Computed values

compound; symmetry; system; measured; theory; remark; result
SnHf3O8; P3m1; -; -; DFT-LDA; -; m_h* (harmonic average over directions) 1.661 m₀
ordered Mo0.75W0.25Te2; No. 44; (010) plane strained biaxially by -2%; -; r2SCAN+rVV10; -; "m_h* (harmonic average over directions) 0.668 m₀; E(ε) − E(0) 10.67 meV atom⁻¹; half-trace of the in-plane stress tensor (compression negative) -3.325 GPa"
Mg2TiGeO6; No. 146; under 20 GPa; -; DFT (PBE); -; m_h* (harmonic average over directions) 1.516 m₀
ordered Mg0.25Hg0.25Zn0.5Te; No. 115; uniaxially strained by -2.25% along [100], zero transverse strain; -; DFT (PBE); -; "m_h* (harmonic average over directions) 0.175 m₀; E(ε) − E(0) 3.426 meV atom⁻¹; σ (uniaxial, tension positive) -1.528 GPa"
InGaO3; R32; -; -; DFT-LDA; doubtful; m_h* (harmonic average over directions) 2.272 m₀
ZrGeO4; No. 65; -; -; LAK; -; m_h* (harmonic average over directions) 1.750 m₀
6H-SiC; -; strained +1.8% in shear between [11-20] and [0001]; SiC (6H, P63mc): hole mass 1 m_e (p-type, Hall measurements); GFN1-xTB (tight binding); -; "m_h* (harmonic average over directions) 1.005 m₀; E(ε) − E(0) 1.331 meV atom⁻¹; τ 2.094 GPa"
Zn4SiGe3N8; P1; -1.2% uniaxial strain along [010]; -; r2SCAN+D3(BJ); -; "m_h* (harmonic average over directions) 1.260 m₀; E(ε) − E(0) 1.019 meV atom⁻¹; σ (uniaxial, tension positive) -2.348 GPa"
ordered ZnS0.8Se0.2; No. 160; -; -; DFT (PBEsol); -; m_h* (harmonic average over directions) 0.389 m₀
ordered PbHf0.5Ti0.5O3; No. 123; under 6 GPa; -; DFT (PBEsol); -; m_h* (harmonic average over directions) 0.405 m₀
Al5BN6; No. 146; (0001) plane strained biaxially by +1%; -; DFT (PBEsol); -; "m_h* (harmonic average over directions) 0.675 m₀; E(ε) − E(0) 2.770 meV atom⁻¹; half-trace of the in-plane stress tensor (compression negative) 4.684 GPa"
ScGaO3; No. 12; -; -; DFT (PBEsol); doubtful; m_h* (harmonic average over directions) 1.369 m₀
B1 MgO; -; -; -; DFT-LDA; -; m_h* (harmonic average over directions) 0.842 m₀
rhombohedral BiFeO3; No. 161; (0001) plane strained biaxially by +2.25%; BiFeO3 (R3c): ordered moment 3.9 μB (for Fe, give or take 0.2, including the spin that spreads onto neighbouring oxygen, at 5 K, by inelastic neutron scattering, on a single crystal); DFT (PBEsol); -; "m_h* (harmonic average over directions) 3.931 m₀; largest atomic spin magnetic moment 3.640 μB; E(ε) − E(0) 10.91 meV atom⁻¹; half-trace of the in-plane stress tensor (compression negative) 6.548 GPa"
BAlAsBi; R3m; -; -; PBE+D3(BJ); -; m_h* (harmonic average over directions) 0.079 m₀
alpha-SnCN2H5I3; Amm2; -1.5% uniaxial strain along [010]; -; PBEsol+D3(BJ); -; m_h* (harmonic average over directions) 0.102 m₀